DFT results

According to r2SCAN meta-GGA, HgO (space group Imm2) has a calculated direct gap Eg,dir of 0.412 eV.
According to GW (G₀W₀@PBE), Zn4S3Te (space group P3m1, trigonal) has a calculated direct gap Eg,dir of 1.154 eV.
Experimentally, IrAl (Pm-3m) at ambient pressure has a melting point of 2393 K (phase-diagram study by thermal analysis). At the r2SCAN meta-GGA level, B2 IrAl (space group Pm-3m, cubic) (under 8 GPa) shows a D(E) averaged from about 0.2 eV below to about 0.2 eV above EF of 0.190 states/eV per atom, an average band velocity magnitude at EF of 4.359 10⁵ m/s and a Tm of 3052 K.
According to DFT (PBE), Nb2Se3 (space group P21/m, monoclinic) has an enthalpy of formation of -0.9 eV atom⁻¹.
At the DFT (PBE) level, TaMoC2 (space group P4/mmm) shows a cell parameter a of 3.128 Å, a c of 4.425 Å, a density of 11.54 g/cm^3, an avg. NN distance rNN of 2.212 Å, a distance from tantalum to the closest atom in its first coordination shell of 2.212 Å and a d_max from Ta to its first coordination shell of 2.212 Å.
According to vdW-DF-cx, HfMnGe (space group P-62m, hexagonal) (uniaxial strain ∥ [0001]: +1.5%, transverse dimensions constant) has a D(E) averaged from about 0.2 eV below to about 0.2 eV above EF of 0.834 states/eV per atom, a degree of spin polarisation around EF of -14.97 % and a highest spin moment of any atom of 2.405 μ_B.
At the DFT (PBE) level, Ba2TiSnO6 (space group Pmm2, orthorhombic) (-0.8% [001] uniaxial strain) shows an average electron effective mass of 0.35 m0.
At the PBE0+D3(BJ)-ATM level, LaYAl2O6 (space group R32, rhombohedral) (+3.6% [11-20] uniaxial strain) (remark: doubtful: the cells may differ in a second way, such as a distortion that only some of them made, so their differences needn't come from the stated change) shows a calculated band gap of 6.7 eV.
At the HSE06 hybrid DFT level, a free-standing 2D crystal of PbO shows a calculated band gap of 3.4 eV.
At the DFT (PBE) level, WAl4 (space group Cm, monoclinic) (-0.5% (010) biaxial strain) shows a volume per atom of 16 A^3/atom.
According to PBE0@PBE, GeSi2O6 (space group C222, orthorhombic) has a calculated direct gap Eg,dir of 7.016 eV.
At the DFT (PBE) level, Rb2WCl3I3 (space group R3m, rhombohedral) (remark: doubtful: it includes the strain energy of another functional's geometry) shows an enthalpy of formation of -1.3 eV atom⁻¹.
According to HSE06@PBE, BSb (space group P-6m2, hexagonal) (remark: doubtful: the step to a band edge, which was taken from another method's bands, may not hold here) has a calculated band gap of 0.3 eV.
According to DFT (PBEsol), Y2Sc2GaN5 (space group C2/m) has a harmonic mean of the directional hole effective masses of 0.468 m0.
According to AM05, NaCl-type MgTe has a harmonic mean of the directional hole effective masses of 0.436 m0.
Experiment gives unstrained SrTiO3 (cubic perovskite, Pm-3m) a band gap of 3.25 eV. At the GW (G₀W₀@PBE) level, cubic perovskite SrTiO3 (-1.5% [111] uniaxial strain) shows a calculated band gap of 3.3 eV.
According to PBE+D3, NaAgCuF4 (space group Pc, monoclinic) ([010], [001] shear strain component = +6.75%) has a total magnetic moment per atom of 0.1 Bohr magnetons per atom.
At the AM05 level, RuPtMn2 (space group F-43m, cubic) (remark: not the ground state; doubtful) shows a total magnetic moment per atom of 1.2 Bohr magnetons per atom.
When unstrained KMgF3 (Pm-3m) is measured, the electronic permittivity is 1.85 (single crystal, infrared reflectivity at room temperature) and the refractive index is 1.392 (at 589 nm). At the DFT (PBE) level, cubic perovskite KMgF3 (space group Pm-3m) (+1.2% biaxial strain in the (001) plane) shows a lowest zone-center optical phonon frequency (negative if imaginary) of 136.8 1/cm, an ε∞ (isotropic average) of 2.043, a directionally averaged long-wavelength refractive index of 1.429 and an optical birefringence (extraordinary minus ordinary) of -0.002.
At the DFT (PBEsol) level, Li4YVO6 (space group C2, monoclinic) shows an enthalpy of formation of -2.5 eV atom⁻¹.
At the DFT-LDA level, AlBAs2 (space group R3m) (+3% uniaxial strain along [0001], other dimensions held) shows a calculated direct gap Eg,dir of 0.540 eV.
According to PW91, InAlP2 (space group P-4m2) (+0.8% biaxial strain in the (001) plane) has a lowest zone-center optical phonon frequency (negative if imaginary) of 101.5 1/cm.
In experiments on GaN (P63mc), the band gap is 3.39 eV (2H, direct). According to HSE06 hybrid DFT, wurtzite GaN (space group P63mc, hexagonal) has a calculated band gap of 3.2 eV.
According to DFT (PBE), Au2In (space group Amm2, orthorhombic) (+3% (001) biaxial strain) (remark: doubtful) has a strain energy per atom of 5.893 meV per atom.